formula; symmetry; system; observed; theory; remark; result
C7H4NiO2S7; C2/c; at 2 GPa; C7H4NiO2S7 (C2/c) at ambient pressure: volume 15.38 Å³/atom (diffraction); vdW-DF-cx; -; cell volume per atom 13 A^3/atom
orthorhombic WFeO4Cl; Pmmn; ↑↓↑↓ spin order; -; DFT-HSE06; -; net spin moment 0.0 μ_B/atom
K2SnBrI3; I4mm; -; -; DFT-r2SCAN; -; cell volume per atom 48 A^3/atom
Ca2VCrF10; P-1; at 6 GPa; -; HSE03; -; maximum local spin moment 2.857 μ_B
rhombohedral Co3Ti; R-3m; -; -; DFT-r2SCAN; doubtful; net spin moment 0.7 μ_B/atom
rhombohedral AlRh3Gd2; R-3m; under an applied pressure of 2.5 GPa; -; PBEsol+U+SOC; -; net spin moment 2.4 μ_B/atom
rhombohedral Ti4Cu2Co; R-3m; with the lattice vectors of CoCu2Al4; -; DFT-r2SCAN; -; DOS near E_F (about ±0.2 eV) 1.049 states/eV per atom
tetragonal AgCaSe2; P4/mmm; -; -; WC; -; cell volume per atom 23 A^3/atom
tetragonal Ga2Cr2Y; I4/mmm; -; -; mBEEF; -; "DOS near E_F (about ±0.2 eV) 0.608 states/eV per atom; maximum local spin moment 3.610 μ_B"
tetragonal ZnAg9; P4/m; -; -; DFT-PBEsol; -; cell volume per atom 16 A^3/atom
hexagonal Pt3Mo; P63/mmc; -; -; DFT-PBEsol; -; incompressibility 297 GPa
monoclinic BiCoHf3; P21/m; -; -; PET-OMat-S (machine-learned potential); -; formation enthalpy -0.2 eV atom⁻¹
CsCl-type RuHf; -; -; volume 16.90 Å³/atom (diffraction); DFT-r2SCAN; doubtful; cell volume per atom 17 A^3/atom
rhombohedral MnIn3Mg2S8; R-3m; under an applied pressure of 1 GPa; -; DFT-r2SCAN; -; net spin moment 0.3 μ_B/atom
triclinic C7H8N2O2; P-1; -; -; HSE06+D3(BJ); -; calculated direct gap E_g,dir 3.808 eV
orthorhombic Pd6TiZr2Hf3; Cmm2; -; -; PET-MAD-S 1.6 (machine-learned potential); without LO-TO splitting; highest Γ-point phonon frequency 221 cm⁻¹
monoclinic CuNi2Co3; C2/m; -; -; EAM (force field); -; "Hill-averaged shear modulus G_H 70.20 GPa; E_VRH 185.0 GPa; Voigt-Reuss-Hill Poisson ratio ν_VRH 0.318; isotropic aggregate V_P 5.447 km s⁻¹; transverse elastic wave velocity in the polycrystal 2.815 km s⁻¹; Debye characteristic temperature from elastic data 419.6 K"
monoclinic PuNaKCl6; Cm; +1% isotropic strain within the (001) plane; -; DFT-r2SCAN; -; maximum local spin moment 4.330 μ_B
rhombohedral Pt5CoFe; R3m; ε_[0001] = +0.5%, uniaxial; -; DFT-PBEsol; -; "lattice constant a 2.710 Å; unit-cell edge length c 46.59 Å; ρ_calc 18.32 g/cm^3; average nearest-neighbor distance 2.617 Å; shortest Co nearest-neighbour distance 2.580 Å; largest Co–ligand distance in the first coordination shell 2.710 Å"
triclinic Ni8Pt2FeMn5; P-1; -1% isotropic strain within the (001) plane; -; DFT-PBEsol; -; "largest Ni–ligand distance in the first coordination shell 2.668 Å; lattice strain Δd/d_0 of the (001) planes 1.008 %"
NaCdF3; R3c; -; -; B3PW91; -; calculated energy band gap 5.7 eV
tetragonal Al2Ru; I4/mmm; +0.75% isotropic strain within the (100) plane; -; SCAN; -; cell volume per atom 14 A^3/atom
HfFePtSi2; I-4m2; -; -; DFT-r2SCAN; -; "DOS near E_F (about ±0.2 eV) 0.394 states/eV per atom; Hill-averaged shear modulus G_H 103.0 GPa; E_VRH 265.4 GPa; C11 321.9 GPa; C12 154.5 GPa; C13 136.8 GPa"
cubic potassium astatide; F-43m; -; -; DFT-HSE06; -; "ρ_calc 3.034 g/cm^3; average nearest-neighbor distance 3.538 Å; lattice constant a 8.170 Å; minimum distance from K to any other atom 3.538 Å"